vanadyl trifluoride (VOF3) [#36]
functional: rVV10
volume: 12.8 Å³ per atom
lab value: VOF3 (P21/c): volume = 13.02 Å³/atom (183 K, diffraction)

Zn4STe3 [#215]
functional: DFT (PBEsol)
volume: 25.6 Å³ per atom